Mn2Zr2CSi2 [I4/mmm] by HSEsol (remark: doubtful) -> bulk modulus B 117 GPa
LuHBrI [P3m1, No. 156] by PET-OMat-S (machine-learned potential) (remark: doubtful: it includes the strain energy of another functional's geometry) -> energy per atom referenced to the P-3m1-ordered phase with 10% unlike pairs 0.684 meV atom⁻¹
SnPt4S7Se3 [P3m1, No. 156], at 6 GPa by HSE06+D3(BJ) -> computed band gap E_g 0.00 eV
HfRh5 [Cmmm], +1% biaxial strain in the (001) plane, other dimensions held by PET-OMAD-S (machine-learned potential) -> strain energy 4.527 meV atom⁻¹, avg. in-plane stress (+ = tension) 4.943 GPa
C6H8N8S8 [C2/m, No. 12], at 3 GPa by r2SCAN+D3(BJ) -> density of states within about 0.4 eV of the Fermi energy 0.121 states/eV per atom
spinel CuCr2Se4, -1.5% uniaxial strain along [111] by PBEsol -> lattice parameter along the a axis 10.21 angstrom, mass density 6.040 g/cc, average distance from each atom to its closest neighbor 2.378 angstrom, minimum first-shell coordination distance d_min of Cr 2.479 angstrom, longest Cr–X distance (X = first-shell neighbor) 2.483 angstrom, average transverse strain 0.510 %; vs experiment: unstrained CuCr2Se4 (spinel, Fd-3m): a = 10.357 Å (normal spinel), density = 5.818 g/cm³ (ceramic, X-ray density)
Lu2NiO4 [Fmmm, No. 69] by r²SCAN (remark: doubtful) -> hole effective mass m_h* harmonically averaged over directions 0.781 m₀
WPd3 [P4/mmm, No. 123] by r²SCAN -> density of states within about 0.2 eV of the Fermi energy 0.734 states/eV per atom, mean Fermi speed 4.918 10⁵ m/s
marcasite FeS2 [Pnnm, No. 58], +1.2% uniaxial strain along [010] by TPSS -> volume 13.7 Å³ per atom; vs experiment: unstrained FeS2 (Pnnm): volume = 13.61 Å³/atom (diffraction)
Ni2N [Pbcn, No. 60] by HSE06 -> computed band gap E_g 0.00 eV
Mg2Zn5S5Se2 [R3m] by HSE06 -> computed band gap E_g 2.85 eV
CuIr7 [Fm-3m, No. 225], -3% biaxial strain in the (001) plane, other dimensions held by PBEsol (remark: doubtful: the average over energy may be far from the value at the Fermi level itself, and can even change the other way) -> density of states within about 0.2 eV of the Fermi energy 1.196 states/eV per atom
La3Cu4Sn4 [I-43m, No. 217] by PBEsol -> spectral reflectance at 589 nm 60.32 %, refractive index at 589 nm 2.679, extinction coefficient κ (λ = 589 nm) 3.670, refractive index at 193 nm 0.932, extinction coefficient κ (λ = 193 nm) 1.958
Y4HfRh5 [P4/mmm, No. 123] by MACE-MPA-0 (machine-learned potential) -> volume 19.8 Å³ per atom
Sc5In3 [I4/mmm] by PBEsol -> density of states within about 0.2 eV of the Fermi energy 1.314 states/eV per atom, ΔE relative to P4/mmm -2.23 meV atom⁻¹
VMnIrRh [Pmmm, No. 47], +1.5% biaxial strain in the (001) plane by PET-OMat-S (machine-learned potential) -> strain energy 6.246 meV atom⁻¹, avg. in-plane stress (+ = tension) 4.864 GPa